DFT-r2SCAN gives La2Mn3Ir3Ge4 (P2/m) (-0.75% biaxial strain in the (001) plane) a density of states within about 0.4 eV of the Fermi level of 0.518 states/eV per atom, a spin polarisation near the Fermi level of -19.17 % and a largest spin moment on one atom of 3.064 μB.

DFT (LDA) gives Sn4GeSi7 (Cm, no. 8) (+2% axial strain along [010] at fixed cross-section) a density of states within about 0.4 eV of the Fermi level of 0.099 states/eV per atom, an energy relative to the unstrained cell of 3.455 meV/atom and a uniaxial stress, positive in tension of 2.387 GPa.

DFT-PBE predicts that lanthanum nickel titanium oxide (La2NiTi3O10) (I-4m2, no. 119) (remark: doubtful) has a density of states within about 0.4 eV of the Fermi level of 0.143 states/eV per atom.

GFN1-xTB (tight binding) predicts that Chevrel-phase Mo6LiSe8 (-1.5% biaxial strain parallel to (0001)) has a density of states within about 0.4 eV of the Fermi level of 0.730 states/eV per atom, an energy relative to the unstrained cell of 1.631 meV/atom and a mean in-plane stress, positive in tension of -1.298 GPa.

DFT-r2SCAN gives MnFe2Ni3 (C2/m) (-1% biaxial strain in the (100) plane) a density of states within about 0.4 eV of the Fermi level of 0.629 states/eV per atom, a spin polarisation near the Fermi level of -45.22 % and a largest spin moment on one atom of 3.354 μB.

LAK predicts that magnesium chromium oxide (MgCr4O8) (F-43m, no. 216) (spin-polarized, FM) has a density of states within about 0.4 eV of the Fermi level of 0.464 states/eV per atom, a spin polarisation near the Fermi level of 100 % and a largest spin moment on one atom of 2.810 μB.

r2SCAN+D3(BJ) predicts that TaMo2ReS8 (Pmm2) (-1.5% biaxial strain in the (010) plane) has a density of states within about 0.4 eV of the Fermi level of 0.387 states/eV per atom, an energy relative to the unstrained cell of 7.171 meV/atom and a mean in-plane stress, positive in tension of -4.113 GPa.

PBE+D3(BJ) gives Al3B5N4P4 (Cm, no. 8) (-1.5% axial strain in the [100] direction) a density of states within about 0.4 eV of the Fermi level of 0.141 states/eV per atom, an energy relative to the unstrained cell of 1.213 meV/atom and a uniaxial stress, positive in tension of -2.111 GPa.

DFT-r2SCAN gives NbTaCN (P-6, no. 174) a density of states within about 0.4 eV of the Fermi level of 0.371 states/eV per atom.

DFT-PBE predicts that indium copper oxide (InCu3O2) (Pmma, no. 51) (pressure: 4 GPa) (remark: doubtful: it relaxed to a cell whose proportions differ from the given one's by over 8%) has a density of states within about 0.4 eV of the Fermi level of 0.158 states/eV per atom.

DFT-PBEsol gives ordered Hf0.75Ti0.25W2 (R3m, no. 160) (+1.6% axial strain along [0001] at fixed cross-section) a density of states within about 0.4 eV of the Fermi level of 0.484 states/eV per atom, an energy relative to the unstrained cell of 5.313 meV/atom and a uniaxial stress, positive in tension of 5.962 GPa.

In the lab, Fe2GeO4 (Fd-3m) shows an ordered moment of 3 μB (for Fe, give or take 0.1, in a non-coplanar order with six propagation vectors, by neutron diffraction, on a single crystal). LAK gives Fe2GeO4 (Fd-3m, no. 227) a density of states within about 0.4 eV of the Fermi level of 0.364 states/eV per atom, a spin polarisation near the Fermi level of -98.27 % and a largest spin moment on one atom of 3.652 μB.